Simulation summary

Pt$_{16}$Y$_{15}$LaP$_{16}$ (Fmm2) by DFT (r2SCAN) => mean atomic volume 19.2 Å³ per atom
KNH$_{2}$ (P2$_{1}$/m) by r²SCAN+rVV10 => mean atomic volume 12.7 Å³ per atom [experiment: volume 13.86 Å³/atom (diffraction)]
Zn$_{2}$AuMg (I4/mmm) by DFT (r2SCAN) => mean atomic volume 15.7 Å³ per atom
orthorhombic CuTbZn₂ (#63) by DFT (r2SCAN) => mean atomic volume 17.2 Å³ per atom
AlFe (P4/mmm) by DFT (r2SCAN) => mean atomic volume 12.8 Å³ per atom [experiment: AlFe (Pm-3m): volume 12.32 Å³/atom (diffraction)]
Ag8Cd15Al8TaO32 (I-4) by DFT (r2SCAN) => mean atomic volume 14.5 Å³ per atom
Sc$_{8}$As$_{3}$Se$_{5}$ (I4/mmm) by DFT (r2SCAN) => mean atomic volume 20.4 Å³ per atom
AlZnON (Pmc2$_{1}$) by r²SCAN+rVV10 => mean atomic volume 10.9 Å³ per atom